Calculated properties

Task: estimate the MACE-MPA-0 (machine-learned potential) result for monoclinic In2Ga3AlAs6 (Cm) (under biaxial strain of +1.5% in the (001) plane).
Answer: V/N 26.1 A^3/atom

Q: What does PET-OMAD-S (machine-learned potential) give for SnSi2 (P-3m1)?
A: The V/N is 24.5 A^3/atom.

Task: estimate the r2SCAN result for Na2CuScF6 (Fm-3m).
Answer: V/N 14.1 A^3/atom

Q: What does PET-OMat-S (machine-learned potential) give for cubic platinum monogermanide (P2_13)?
A: The V/N is 16.9 A^3/atom.
Experimentally, PtGe (Pnma) has a volume of 16.08 Å³/atom (diffraction).

Task: estimate the rigid-ion Morse (force field) result for monoclinic ZrTi3O8 (Cm) (under biaxial strain of -1.5% in the (010) plane).
Answer: V/N 12.0 A^3/atom

Q: What does PBE give for cubic NiCoZnSi (F-43m) (at p = 6 GPa)?
A: The V/N is 11.2 A^3/atom.

Q: What does PBEsol give for BaPbNb2O6 (P4/mmm)?
A: The V/N is 13.3 A^3/atom.

Task: estimate the r2SCAN result for trigonal NbZr2O6 (P-3m1).
Answer: V/N 10.8 A^3/atom